[PET-OMat-S (machine-learned potential)] tetragonal Ag5Cu3 (P4/mmm): compression modulus = 100 GPa
[SCAN] Au4CuAl (Cmmm) (remark: doubtful: it includes the strain energy of another functional's geometry): E_f = -0.3 eV/atom
[r2SCAN+D3(BJ)-ATM+SOC] orthorhombic Au2CaMgZn (F222): calculated bandgap = 0.0 eV
[DFT-PBEsol] SnZn3Se3Te (R3m): DOS within ~0.2 eV of E_F = 0.185 states/eV per atom
[HSEsol] tetragonal vanadium(II) oxide (P4/nmm): DOS within ~0.2 eV of E_F = 0.465 states/eV per atom, average Fermi velocity = 5.217 10⁵ m/s
[PET-OMat-S (machine-learned potential)] hexagonal C2N3Zr5 (P-6m2): compression modulus = 200 GPa
[DFT-r2SCAN] CuInPbTe3Se (P1): calculated bandgap = 0.0 eV
[MS1] tetragonal niobium monoarsenide (P4/nmm): average volume per atom = 17 Å³/atom [lab value: NbAs (I41md): volume = 17.39 Å³/atom (diffraction)]